Ba3WO6 in C2/m, H substituting for O (3-fold site), 1 in 24
functional: hybrid DFT (HSE06)
remark: doubtful: it includes the strain energy of another functional's geometry
substitution energy: 4.80 eV

Ir6YGe3Si in P-6m2, hexagonal, neutral iridium vacancy (V_{Ir}) (12-fold site), 33-atom cell, from the pure elements
functional: DFT-PBEsol
formation enthalpy: 1.12 eV

MnTlAsI6 in P312, trigonal, neutral iodine self-interstitial (I_{i}), 27-atom cell
functional: PBEsol+DMFT
largest screened d-shell local moment in the paramagnetic phase: 4.836 μ_B
largest equal-time local magnetic moment of any d shell: 4.853 μ_B

CdAg2SiSe4 in I-42m, tetragonal, platinum substituting for silver (Pt_{Ag}), 1 in 8
functional: DFT (r2SCAN)
remark: doubtful
net magnetic moment of the simulation cell (spin only): 0.332 μ_B
highest spin moment of any atom: 0.149 μ_B

NiAgCu2 in P4/mmm, Fe substituting for Ni, 1 in 8
functional: DFT (r2SCAN)
DOS within ~0.4 eV of EF: 0.570 states/eV per atom
near-EF spin polarization: -26.29 %
net magnetic moment of the simulation cell (spin only): 4.461 μ_B
highest spin moment of any atom: 3.256 μ_B

ZnCuLa2Si2 in P-6m2, hexagonal, neutral silicon on the copper site (Si_{Cu}), 24-atom cell
functional: DFT (r2SCAN)
average outward movement of the atoms coordinating the defect site: 0.049 Å
maximum change in position of a host atom: 0.060 Å

W3NbTa2 in Cmmm, orthorhombic
functional: MACE-MPA-0 (machine-learned potential)
remark: without LO-TO splitting
highest optical phonon frequency at Γ: 226 cm^-1

InBiSb2Se6 in Cm, monoclinic
functional: SCAN+rVV10
remark: doubtful
hole effective mass (harmonic mean over directions): 0.653 mₑ

Sn3TiS3Se5 in Pm, monoclinic, atomically thin sheet, 2 layers
functional: DFT (LDA)
remark: doubtful: the gap is so narrow that the bands may be crossed or inverted
calculated bandgap energy: 0.14 eV

Ni2Pt3Ti5Ge5 in C2, monoclinic, indium substituting for germanium (In_{Ge}) (site 1 of 3), 1 in 10
functional: DFT (r2SCAN)
a: 13.05 Å
cell parameter along the b axis: 5.855 Å
lattice constant c: 9.230 Å
mean dopant-site bond length (CN = 10): 2.814 Å
relative change in volume per atom: 1.534 %

TbB12 in Fm-3m, (001) surface, 7.4 Å film
functional: DFT (r2SCAN)
DOS within ~0.2 eV of EF: 0.238 states/eV per atom
highest spin moment of any atom: 6.066 μ_B

Al2Ge2O7 in C2/c
functional: DFT-PBEsol
volume per atom: 11.5 Å3/atom
experiment: volume 11.39 Å³/atom (diffraction)

Ni5Pt6P(010) in Immm, orthorhombic, 10.4 Å film
functional: SevenNet-l3i5 (machine-learned potential)
surface energy: 2.08 J/m^2

V4O2H7F in P1
functional: HISS
volume per atom: 10.1 Å3/atom

ZnAl2Se4 in P-42m, neutral Al vacancy, 56-atom cell
functional: hybrid DFT (HSE06)
remark: doubtful
calculated width of the largest electronic gap close to EF: 1.448 eV
experiment: undoped ZnAl2Se4 (I-4): band gap 3.52 eV (13 K, optical energy gap)

PtAgGa2 in Pmc21
functional: DFT (r2SCAN)
remark: doubtful
DOS within ~0.4 eV of EF: 0.243 states/eV per atom

ordered Sn0.5Ge0.5S0.5Se0.5 in Pm, monoclinic
functional: hybrid DFT (HSE06)
calculated width of the largest electronic gap close to EF: 0.631 eV
calculated energy separation between the highest filled and lowest empty states: 0.631 eV

Nb2Zr3N5(100) in C2/m, monoclinic, 9.2 Å film
functional: r2SCAN+D3(BJ)-ATM+SOC
DOS within ~0.2 eV of EF: 0.443 states/eV per atom

ZnAl4As4Se in R3m, (11-20) surface, 6.0 Å film
functional: sX-LDA
calculated direct gap Eg,dir: 0.770 eV

Cu4Ag5(10-10) in P31m, trigonal, 8.3 Å film
functional: DFT (r2SCAN)
E_vac − EF: 4.17 eV

Al3CuLa3Si2 in P31m, trigonal, neutral aluminum vacancy (V_{Al}), 27-atom cell
functional: hybrid DFT (HSE06)
DOS within ~0.4 eV of EF: 0.359 states/eV per atom

Ta5As2P3 in P-6m2, Sb substituting for P (site 2 of 2), 1 in 9
functional: DFT-PBEsol
substitution energy: 2.81 eV

Co4Ir3 in P-1, triclinic
functional: hybrid DFT (HSE06)
remark: doubtful: the cells may be in different spin or electronic states, so their differences needn't come from the stated change
magnetic moment per atom: 1.26 μB per atom

ordered In0.75Ga0.25As in P3m1, trigonal, neutral indium on the arsenic site (In_{As}) (site 1 of 4), 32-atom cell
functional: hybrid DFT (HSE06)
calculated energy separation between the highest filled and lowest empty states: 0.000 eV

Heusler Co2FeGe in Fm-3m, cubic
functional: DFT (r2SCAN)
DOS within ~0.4 eV of EF: 0.242 states/eV per atom
near-EF spin polarization: 23.80 %
highest spin moment of any atom: 3.142 μ_B

In2AlCu3Y3 in Amm2, orthorhombic
functional: DFT-PBEsol
formation energy per atom: -0.49 eV atom⁻¹

AlVTa2Nb2 in C2/m, monoclinic
functional: DFT-PBEsol
formation energy per atom: 0.00 eV atom⁻¹

Fe3CoNi in P4mm, (110) surface, 5.2 Å film
functional: DFT (r2SCAN)
DOS within ~0.2 eV of EF: 0.839 states/eV per atom
near-EF spin polarization: -64.99 %
highest spin moment of any atom: 3.165 μ_B

tungsten dinitride(10-11) in P6422, hexagonal, 11.9 Å film
functional: HISS+SOC
remark: doubtful: it includes the strain energy of another functional's geometry
surface energy: 1.81 J/m^2

Ag4Al3 in P1, neutral B interstitial, 28-atom cell
functional: DFT (r2SCAN)
DOS within ~0.4 eV of EF: 0.270 states/eV per atom

PdRhSrP2 in I-4m2, tetragonal
functional: r2SCAN+rVV10
formation energy per atom: -0.91 eV atom⁻¹

Ni3PtO6 in R3, rhombohedral, neutral nickel vacancy (V_{Ni}) (site 3 of 3), 40-atom cell
functional: DFT-PBEsol
net magnetic moment of the simulation cell (spin only): 0.000 μ_B
highest spin moment of any atom: 1.193 μ_B